Crystal, Symmetry, System, Theory, Remark, Result, experiment
Co, P63/mmc, "(0001) surface, unreconstructed", RPBE on rescaled PBEsol geometries, not checked against measurements, work function φ 4.73 eV, "Co (hcp, P63/mmc): work function = 5.1 eV ((0001) face, 300 K, photoemission)"
BN, "F-43m, cubic", "H_i center, with the pure elements as reservoirs", r2SCAN with HSE06 band edges, not checked against measurements, formation energy with the Fermi level at midgap 4.17 eV; lowest-formation-energy charge state at midgap 1 e, -
monoclinic HfO2, P21/c, "interstitial O, in its lowest form at each charge", DD-r2SCAN, not checked against measurements, (0/2-) CTL above the VBM 2.89 eV; pressure coefficient of ε(0/-2) − EV 4 meV/GPa; pressure derivative of the (0/-2) level depth below the conduction-band minimum 4 meV/GPa, -
low-density amorphous structure of InGaZnO4 at 4.75 grams per cubic centimetre, -, "O atom (neighbours Ga at 1.91 Å (which has 3 O), Zn at 1.95 Å (3 O), Zn at 1.97 Å (4 O), In at 2.35 Å (5 O); 2.85 Å from the defect) at an O vacancy (charge +1; the missing O was bonded to 1 In, 2 Ga and 1 Zn; nearest metals Ga at 1.9 Å, Ga at 2.1 Å, In at 2.3 Å, Zn at 2.5 Å and Ga at 2.9 Å)", LAK on r2SCAN geometries, a learned potential made the glass; this form is never the stable one in HSE06, s-channel spin population in the atom's projector augmented-wave sphere 0.010 electrons; np↑ − np↓ within the atomic PAW sphere 0.039 electrons, -
isolated neutral In–I atom pair, -, "lowest electronic state found, head-on collision, by centre-of-mass energy", scalar-relativistic ωB97M-V, not checked against measurements, classical turning point at 1000 eV 0.736 Å; classical turning point at 3000 eV 0.530 Å, -
"adsorption structure of F2 on bare, non-hydroxylated m-ZrO2(-111)", -, "coverage 0.75 per nm², reacted: split into 2 × F (on Zr), 1 F-F bond opened", ωB97M-V//r2SCAN+rVV10, not checked against measurements, reactive adsorption energy relative to the gas-phase molecule (negative = exothermic) -4.38 eV, -
gas-phase formation of SiH3I and SiH2IN(CH3)2 from SiH3N(CH3)2 and SiH2I2 via ligand exchange, -, -, ωB97M-V//ωB97X-D3(BJ), not checked against measurements, enthalpy of reaction at 298 K -24.1 kJ/mol; ΔGr at 1 bar and 100 °C -20.0 kJ/mol; ΔGr at 1 bar and 200 °C -18.6 kJ/mol; ΔGr at 1 bar and 300 °C -17.3 kJ/mol; ΔGr at 1 bar and 400 °C -15.9 kJ/mol, -
the reaction CH2CHCCHCHCHC* + O* → CHCHCCHCHCHC* + OH* on Rh(111), -, -, harmonic transition-state theory on r2SCAN+rVV10//rev-vdW-DF2, the same calculation in rev-vdW-DF2 missed its lab check on barriers; the slab's lower magnetic state isn't used, "common logarithm of the rate constant of the forward reaction in s⁻¹ per site, at 200 °C and unit coverages -0.4; common logarithm of the rate constant of the forward reaction in s⁻¹ per site, at 300 °C and unit coverages 2.0; common logarithm of the rate constant of the forward reaction in s⁻¹ per site, at 400 °C and unit coverages 3.7; log10 of the reverse rate constant in s⁻¹ at 300 °C, per site at unit coverages 2.2", -
transition state of the gas-phase silylation Rh(C2H4)2Cp + SiH4 → Rh(C2H4)2(SiH3) + CpH, -, "singlet path, step 1 of 2", ωB97X-D3(BJ), -, magnitude of ν_imag 134 cm⁻¹; rhodium–hydrogen interatomic distance for the additional bond joining the reactants 2.07 Å; order of the additional rhodium-hydrogen bond between the two reacting species from Mayer analysis 0.14; Σq_Hirshfeld (atoms of reactant 1) 0.06 e, -
bare W(110), -, "reaction Mo(NMe2)4 → Mo(NMe2)3* + NMe2* (Mo(NMe2)4 = tetrakis(dimethylamido)molybdenum) at a full inhibitor layer of (dimethylamino)trimethylsilane (bound by SiMe3(NMe2) → SiC5H14N* + ½ H2; 2.0 per nm²), less one molecule per cell,, 1.48 nm² cell", r2SCAN+rVV10, -, QTAIM charge of the reacting W atom at the transition state 0.24 e; QTAIM charge of the reacting Mo atom at the transition state 1.11 e; QTAIM charge of the reacting N atom at the transition state -1.19 e, -
gas-phase ion-pair formation e⁻ + AlMe2(tBu) → AlMe2⁻ + tBu⁺ + e⁻, -, -, r2SCAN-D4//ωB97X-D3(BJ), not checked against measurements, thermodynamic threshold (T = 0 K) 8.66 eV, -
the reactant complex of the gas-phase protolysis CuCl + HCOOH → Cu(HCOO) + HCl, -, singlet, PW6B95-D3(BJ)//ωB97X-D3(BJ), not checked against measurements, enthalpy relative to the separated reactants at 298 K -115.6 kJ/mol, -
SrIn4, C2/m, "r2SCAN structure, axes b < c < a", LAK + Boltzmann transport with a constant relaxation time, the same calculation in r2SCAN missed its lab check on Hall coefficients for a constant mean free path; the mean Hall coefficient's sign depends on the scattering that is assumed; so anisotropic that a polycrystal's value can lie far from the mean, "ordinary ⟨RH⟩ (295 K, B → 0, orientation average) 3.94 ×10⁻¹⁰ m³/C", -
NiSi, "Pnma, orthorhombic", "free-standing 1.84 nm thick (010) film, 11 atomic layers, with 3.5 F atoms/nm² adsorbed in an ordered layer on the top face", DFT-r2SCAN, -, perpendicular offset Δz of F above the highest-lying atom of the film 1.47 Å; d_min(F_ads–Si) 1.62 Å, -
atomic N adlayer on Al/Ni-terminated NiAl(110), -, 0.94 nm² cell, r2SCAN+rVV10//rev-vdW-DF2, "not checked against measurements; the surface itself rearranges; at best metastable in rev-vdW-DF2; may be far too high, as forms that rebuild the surface were set aside", "adlayer formation energy per adsorbate at 14.9/nm², with gas-phase N2 as the reference state -0.03 eV", -
gas-phase formation of SiCl3I and SiH2ClI from SiCl4 and SiH2I2 via ligand exchange, -, -, CCSD(T)//ωB97X-D3(BJ), "not checked against measurements; its basis overbinds saddles with such heavy atoms, so the barrier is probably too low", enthalpy barrier at 298 K with respect to the free reactants on the singlet potential energy surface 188.1 kJ/mol, -